* NO₅ScY₂Zr (space group P2₁, #4): DFT-r2SCAN atomic volume 12.7 Å^3/atom
* GaNi₂Ta₃ (space group C2/m, #12): DFT-r2SCAN atomic volume 14.8 Å^3/atom
* HgIn₄Se₉Zn₂ (space group P1, #1): r2SCAN+rVV10 atomic volume 27.0 Å^3/atom
* FeIn₂Si (space group P4/nmm, #129): DFT-r2SCAN atomic volume 18.4 Å^3/atom
* Cu2Hg2SiSe5 (space group Cc): r2SCAN+rVV10 atomic volume 23.4 Å^3/atom
* AgC₂Sb (space group P1, #1): r2SCAN+rVV10 atomic volume 16.7 Å^3/atom
* Ga₂Mg (space group Immm, #71), ISPIN = 1: DFT-r2SCAN atomic volume 18.4 Å^3/atom; vs expt.: Ga2Mg (P63/mmc): volume = 19.01 Å³/atom (diffraction)
* LaLu₂N₃ (space group P4mm, #99), ISPIN = 1: DFT-r2SCAN atomic volume 15.2 Å^3/atom
* PtAl4Ge5 (space group Cmcm): DFT-r2SCAN atomic volume 20.2 Å^3/atom
* Bi₂Ni₂S₅ (space group Cmc2₁, #36): r2SCAN+rVV10 atomic volume 19.7 Å^3/atom
* LiN₄VY₂ (space group C2, #5), ISPIN = 1: DFT-r2SCAN atomic volume 12.6 Å^3/atom
* BaGe₂ (space group P3̄m1, #164): DFT-r2SCAN atomic volume 27.9 Å^3/atom; vs expt.: BaGe2 (I41/amd): volume = 27.76 Å³/atom (diffraction)
* FMn₂N (space group Pna2₁, #33): DFT-r2SCAN atomic volume 13.7 Å^3/atom
* Te₅Ti₄ (space group I4/mmm, #139): r2SCAN+rVV10 atomic volume 23.4 Å^3/atom
* MoN₂Zn (space group P6₃mc, #186): DFT-r2SCAN atomic volume 10.4 Å^3/atom
* Cs2SbBrCl5 (space group I41/amd): HSEsol atomic volume 32.2 Å^3/atom
* SrLaPt (space group Pmmn): r2SCAN+rVV10 atomic volume 36.6 Å^3/atom
* Co₂CrO₆Os (space group R3̄, #148): r2SCAN+U atomic volume 10.3 Å^3/atom
* τ-boride B₆Co₂₀Ti₃: DFT-r2SCAN atomic volume 9.9 Å^3/atom
* MoO₅Zn₃ (space group P3, #143): DFT-r2SCAN atomic volume 11.2 Å^3/atom
* Al₂AsAu₅Sr (space group P1, #1): DFT-r2SCAN atomic volume 19.7 Å^3/atom
* Al₅PSr₃ (space group P6̄2m, #189): DFT-r2SCAN atomic volume 25.0 Å^3/atom
* O₂Si (space group C2, #5): r2SCAN+rVV10 atomic volume 17.0 Å^3/atom; vs expt.: O2Si (P3221): volume = 12.56 Å³/atom (diffraction)
* Ru2O2(SO4) (space group P2/c): r2SCAN+rVV10 atomic volume 12.8 Å^3/atom